| Compound | Space group | System | Functional | Remark | Result | observed |
|---|---|---|---|---|---|---|
| ScLaBiFeO6 | R3 | +1.5% uniaxial strain along [0001], other dimensions held | SevenNet-l3i5 (machine-learned potential) | not the ground state | E_strained − E_unstrained 1.147 meV atom⁻¹; uniaxial stress σ (positive in tension) 1.817 GPa | - |
| Bi2BrICl4 | - | sheet, +1% biaxial strain in its plane | RPBE | - | electron effective mass m* 0.77 m0 | - |
| TaMoO₄ | P2₁/c, monoclinic | under +1.12% shear between [001] and [010] | DFT (PBE) | - | magnetic moment per atom 0.49 Bohr magnetons per atom | - |
| SnO₂ | P3₂21, trigonal | - | LDA+U | - | computed band gap 1.66 eV | SnO2 (rutile, P42/mnm): band gap 3.6 eV (single crystal) |
| Nb₂MoReSeS₇ | - | two-dimensional crystal, +3% in-plane biaxial strain | PET-MAD-S 1.6 (machine-learned potential) | - | E_strained − E_unstrained 23.91 meV atom⁻¹; average in-plane stress σ_2D (+ tensile, − compressive) 3.907 N/m | - |
| SnSiC₂ | P6₃mc, hexagonal | -1.5% uniaxial deformation along [0001] | B3LYP | - | computed band gap 2.62 eV | - |
| NaSnN | P63mc | - | PET-MAD-S 1.6 (machine-learned potential) | - | G_Hill 46.55 GPa; Young's modulus E in the Hill approximation 108.0 GPa; elastic stiffness coefficient c11 161.0 GPa; elastic stiffness coefficient c12 46.99 GPa; elastic stiffness coefficient c13 18.29 GPa; elastic stiffness coefficient c33 57.20 GPa | - |
| Bi₂Se₃ | - | two-dimensional crystal | DFT-LDA | - | E_vac − E_VBM 6.09 eV | - |
| cubic SrTiO₃ | Pm3̄m, cubic | (001) plane strained biaxially by +1.5% | AM05 | - | electron effective mass m* 0.57 m0 | SrTiO3 (Pm-3m): electron mass 1.3 m_e (density-of-states, degenerate n-type, Schottky barrier tunnelling) |
| Pb₂SnTiO₆ | Amm2, orthorhombic | (001) plane strained biaxially by -1% | DFT (PBEsol) | - | unit-cell parameter a 3.955 Å; b 7.886 Å; lattice parameter c 8.389 Å; D_calc 8.592 g/cm3; average nearest-neighbor distance 2.036 Å; shortest Ti–neighbor distance in the first coordination shell 1.782 Å | - |
| LiMnAsO5 | P-1 | - | PBE+U | - | mean atomic volume 10.9 Å^3/atom | - |
| YLaCo₂Si₂ | P4mm, tetragonal | under 4 GPa | DFT (PBEsol) | - | volumetric change -4.466 % | - |
| Hf₃AlN | Cmcm, orthorhombic | (001) plane strained biaxially by +0.75% | PET-OMat-S (machine-learned potential) | - | mean atomic volume 17.0 Å^3/atom | - |
| InAuSb₂ | P4̄m2, tetragonal | - | HSE03 | - | computed band gap 0.00 eV | - |
| MgZnO₂ | P3m1, trigonal | - | PET-OMAD-S (machine-learned potential) | - | mean atomic volume 11.9 Å^3/atom | - |
| NbZr₃Si₄ | Pmmm, orthorhombic | - | DFT (PBEsol) | - | N(E) within ~0.2 eV of E_F 0.518 states/eV per atom | - |
| Mo₂NbW₂C₅ | R3̄m, rhombohedral | under 10 GPa | PBE+rVV10L | - | mean atomic volume 10.3 Å^3/atom | - |
| Ti₂YScO₆ | P3m1, trigonal | - | MACE-MPA-0 (machine-learned potential) | - | elastic stiffness coefficient c11 214.3 GPa; elastic stiffness coefficient c12 185.5 GPa; elastic stiffness coefficient c13 131.0 GPa; elastic stiffness coefficient c33 224.7 GPa; elastic stiffness coefficient c44 86.92 GPa | - |
| Zr2TiNiSi4 | Pm | -4.5% biaxial strain in the (100) plane | MACE-MPA-0 (machine-learned potential) | - | mean atomic volume 14.7 Å^3/atom | - |
| NbPtSi₂ | Pmmm, orthorhombic | - | PET-OMAD-S (machine-learned potential) | - | mean atomic volume 14.3 Å^3/atom | - |
| TiHfCN | P4/mmm, tetragonal | (001) plane strained biaxially by +1% | PET-OMat-S (machine-learned potential) | without LO-TO splitting | highest-frequency Γ mode without LO–TO splitting 590 cm-1 | - |
| Pb₂SbNbTe₆ | P3̄m1, trigonal | - | r2SCAN meta-GGA | doubtful: it includes the strain energy of another functional's geometry | formation energy -0.04 eV per atom | - |
| cubic Ag₂O | Pn3̄m, cubic | - | r2SCAN meta-GGA | without LO-TO splitting | highest-frequency Γ mode without LO–TO splitting 551 cm-1 | highest zone-centre phonon 540 cm⁻¹ (powder, 300 K, far-infrared absorption) |
| Mg2ScGa3O8 | Cm | - | DFT (PBE) | doubtful | hole eff. mass (directional harmonic avg.) 1.937 m0 | - |
| GaInAsBi | Pmm2, orthorhombic | - | DFT (PBEsol) | - | D_calc 6.521 g/cm3; average nearest-neighbor distance 2.612 Å; unit-cell parameter a 4.323 Å; b 4.400 Å; lattice parameter c 6.271 Å; ⟨d⟩ from the Bi site to its 4 NNs 2.780 Å | - |
| PdSe | P42/m | -1.2% uniaxial strain along [110] | DFT (PBEsol) | - | mean atomic volume 19.4 Å^3/atom | unstrained PdSe (P42/mbc): volume 19.50 Å³/atom (153 K, diffraction) |
| Nb | Fm3̄m, cubic | - | MACE-MPA-0 (machine-learned potential) | - | mean atomic volume 18.8 Å^3/atom | Nb (Im-3m): volume 17.98 Å³/atom (diffraction) |
| Ge2SbGaSe5 | P3m1 | - | HSE06 hybrid DFT | - | computed band gap 0.42 eV | - |
| Co₂Ni₃Si₁₀ | R3̄m, rhombohedral | - | DFT-LDA | - | N(E) within ~0.4 eV of E_F 0.191 states/eV per atom | - |
| Rb2AgSb | Cmcm | - | DFT (PBEsol) | - | mean atomic volume 36.6 Å^3/atom | - |
| BaSrHf₂O₆ | Imm2, orthorhombic | under 20 GPa | r2SCAN meta-GGA | - | unit-cell parameter a 5.652 Å; b 7.950 Å; lattice parameter c 5.708 Å; D_calc 8.778 g/cm3; average nearest-neighbor distance 2.118 Å; distance from barium to the furthest atom in its first coordination sphere 3.152 Å | - |
| In2Al2SbPAs2 | P1 | P1 order with 67% unlike pairs | HSE06@PBE | - | computed band gap 1.21 eV | - |